Simulation summary

Within DFT (PBEsol), a sheet of SbI3 (+0.8% biaxial strain in its plane) is found to have a conduction band minimum below the vacuum level of 3.96 eV.
Within r2SCAN+rVV10, trigonal GeHfO$_4$ (P$\bar{3}$m1, #164) (P3m1 chemical order, 38% hetero-pairs) is found to have a formation energy from the elements of -2.49 eV per atom.
RbKCa2F6 (Fm-3m) (+3% uniaxial strain along [001]) was studied in DFT (r2SCAN), where its CBM effective mass equals 0.54 m_0.
Within Stillinger-Weber (force field), tetragonal Cd$_3$STe$_2$ (I$\bar{4}$m2, #119) (biaxial ε$_∥$ = +1%, (100) plane) is found to have a mean atomic volume of 31.1 A^3/atom.
trigonal Te (P3$_1$21, #152) was studied in PBE+D3(BJ), where its B$_0$ equals 36 GPa. As measured, Te (P3121) has a bulk modulus of 23 GPa (298 K).
Within rigid-ion Morse (force field), orthorhombic Ba$_2$SrTi$_3$O$_9$ (Cmmm, #65) (uniaxial strain ε = -1.2% along [100]) is found to have an E$_{strain}$ of 1.397 meV atom⁻¹ and a tension-positive uniaxial stress of -3.004 GPa.
monoclinic CdZnNb$_2$S$_7$ (C2, #5) was studied in DFT (PBEsol), where its lattice constant a equals 7.464 Å, its lattice parameter b equals 10.78 Å, its lattice parameter c equals 6.410 Å, its crystal density equals 3.826 g/cm3, its mean nearest-neighbor separation equals 2.289 Å and its conventional unit cell angle β equals 98.33 deg.
TaNbO5 (P2/m) was studied in LAK, where its calculated band gap E$_g$ equals 2.37 eV.
monoclinic Cu$_2$InAlO$_4$ (P2/m, #10) was studied in SevenNet-l3i5+D3(BJ) (machine-learned potential), where its B$_0$ equals 159 GPa.
Within DFT (PBEsol), trigonal Ta$_2$W$_2$MoN$_5$ (P3m1, #156) (biaxial ε$_∥$ = +1.6%, (0001) plane) (remark: doubtful: the k-mesh, or the interpolation on it, may be too coarse) is found to have a density of electronic states g(E) within roughly 0.2 eV on either side of the Fermi level of 0.401 states/eV per atom.
monoclinic HgIn$_2$As$_2$Br$_2$ (C2, #5) (under +2.25% shear between [001] and [010]) was studied in DFT (PBE), where its E$_{strain}$ equals 0.430 meV atom⁻¹ and its τ equals 0.176 GPa.
Within DFT (PBEsol), L21 Rh$_2$FeSn is found to have a formation energy from the elements of -0.25 eV per atom.
Within PET-MAD-S 1.6 (machine-learned potential), trigonal Si$_7$C (P3m1, #156) is found to have a formation energy from the elements of 0.24 eV per atom.
cubic Ti$_4$Co$_7$Ge$_6$ (Im$\bar{3}$m, #229) was studied in DFT (LDA), where its mean atomic volume equals 12.3 A^3/atom.
Within DFT (PBE), a 2D slab of ZrSnS$_4$ (cell parameters taken from TiSnS$_4$) is found to have a conduction band minimum below the vacuum level of 6.20 eV.
tetragonal AuZn$_2$ (I4/mmm, #139) was studied in PET-MAD-S 1.6 (machine-learned potential) (remark: without LO-TO splitting), where its maximum zone-center phonon frequency (no LO-TO splitting) equals 170 cm⁻¹.
Within r2SCAN+rVV10, tetragonal Ni$_2$Cu$_2$N (P4/mmm, #123) (uniaxial strain ε = +0.8% along [110]) (remark: doubtful) is found to have a density of electronic states g(E) within roughly 0.2 eV on either side of the Fermi level of 0.418 states/eV per atom and a near-E$_F$ spin polarization of -42.65 %.
CuAu-type InGaP$_2$ was studied in DFT (PBE) (remark: doubtful), where its direction-averaged optical dielectric constant equals 11.52.
rhombohedral TaWC$_2$ (R$\bar{3}$m, #166) (uniaxial strain ε = +2.4% along [0001]) was studied in DFT (PBE), where its mean atomic volume equals 11.0 A^3/atom.
Within DFT (r2SCAN), CdTe (uniaxial strain ε = -1% along [001]) is found to have a mean atomic volume of 35.2 A^3/atom. Experimentally, unstrained CdTe (F-43m) has a volume of 34.01 Å³/atom (diffraction).
orthorhombic K$_2$NaGaP$_2$ (Ibam, #72) was studied in DFT (PBE), where its distance from P to its farthest first-shell neighbor equals 2.481 Å.
InAl5Sb6 (C222) (+2.4% uniaxial strain along [100]) was studied in PET-OMat-S (machine-learned potential), where its E$_{strain}$ equals 2.652 meV atom⁻¹ and its tension-positive uniaxial stress equals 1.166 GPa.
rhombohedral LuInGa$_2$O$_6$ (R3, #146) (biaxial ε$_∥$ = +0.8%, (0001) plane) was studied in DFT (PBEsol), where its CBM effective mass equals 0.25 m_0.
monoclinic PtV$_2$P$_2$Br$_2$ (C2/m, #12) was studied in DFT (PBE), where its density of electronic states g(E) within roughly 0.2 eV on either side of the Fermi level equals 0.528 states/eV per atom.
InAlO3 (R3c) (+1.5% biaxial strain in the (11-20) plane) was studied in hybrid DFT (HSE06), where its calculated band gap E$_g$ equals 4.02 eV.
Within MACE-MPA-0 (machine-learned potential), tetragonal TaNb$_3$Co$_8$ (P$\bar{4}$m2, #115) (biaxial ε$_∥$ = -2%, (001) plane) is found to have a mean atomic volume of 12.6 A^3/atom.
Within PW91, CoRh2O4 (Fd-3m) (at 2 GPa) is found to have a total magnetic moment per atom of 0.43 μB per atom.
Within DFT (PBEsol), trigonal ScGa$_3$Al$_2$N$_6$ (P3m1, #156) is found to have a mean atomic volume of 11.5 A^3/atom.
Sb2SSeTe (R3m) (-0.75% biaxial strain in the (0001) plane) was studied in PBE+D3(BJ), where its frequency of the lowest Γ-point optical mode (negative values denote imaginary frequencies) equals 49.10 cm⁻¹.
Within PET-MAD-S 1.6+D3(BJ) (machine-learned potential), rhombohedral In$_3$GaO$_6$ (R3, #146) (under +3.38% shear between [0001] and [11$\bar{2}$0]) is found to have an E$_{strain}$ of 3.010 meV atom⁻¹ and a τ of 2.438 GPa.
perovskite MgCNi$_3$ was studied in DFT (LDA), where its formation energy from the elements equals -0.20 eV per atom.
L12-ordered Cu$_3$Ag was studied in DFT (r2SCAN), where its density of electronic states g(E) within roughly 0.2 eV on either side of the Fermi level equals 0.270 states/eV per atom.